C8N2F4 (P212121): calculated and measured properties

Volume. Calculations give 12.53 Å³/atom with r2SCAN+rVV10. In the lab it is 13.27 Å³/atom (100 K, diffraction).